Calculations on monoclinic BiBr3 (bismuth(III) bromide) (P21/c) with PBE+D3(BJ) yield a mean electronic relative permittivity of 4.820. With WC, we obtain for tetragonal LaBiAl2O6 (lanthanum bismuth aluminum oxide) (P4/nbm) (remark: doubtful: it includes the strain energy of another functional's geometry) a formation energy of -2.76 eV per atom. With optB88-vdW, we obtain for Ga4N3As (P3m1) (-1.5% uniaxial strain along [1-100]) a density of states within about 0.2 eV of the Fermi level of 0.128 states/eV per atom. With rVV10, we obtain for monoclinic Zr2SnMoTe8 (zirconium tin molybdenum telluride) (P2/m) (remark: not the ground state) a volume of 31.4 Å³ per atom. With GGA-PBEsol, we obtain for cubic ordered MnTe0.75Se0.25 (Pm-3m) (remark: not the ground state; doubtful) a formation energy of 0.05 eV per atom. With GGA-PBE, we obtain for rhombohedral MgGeN2 (magnesium germanium nitride) (R3m) (under biaxial strain of +2% in the (0001) plane, other dimensions fixed) a lowest optical phonon at the zone centre (negative if imaginary) of 159.2 cm⁻¹. With HSE06@PBE, we obtain for Cd3ZnSe4 (P-43m) a calculated band gap of 1.43 eV. With r²SCAN, we obtain for a sheet of ZrSe2 an ionization potential of 6.02 eV. With GGA-PBEsol, we obtain for monoclinic CSi3O8 (C2/m) (remark: doubtful: two programs disagree under PBEsol) a calculated band gap of 3.27 eV. Calculations on tetragonal Mn3GeC (I4/mcm) with GGA-PBE yield a lattice constant a of 5.265 Å and a lattice constant c of 8.078 Å. Experiment gives it a = 5.38, c = 8.068 Å (diffraction). Calculations on orthorhombic La-Sc compound La3Sc (Imm2) (under uniaxial strain of -2.4% in the [010] direction) with MACE-MPA-0 (machine-learned potential) yield a volume of 33.4 Å³ per atom. Calculations on orthorhombic Pb2InNbO6 (PIN) (Pmm2) with r2SCAN+rVV10 yield a mean electron effective mass of 0.45 electron masses.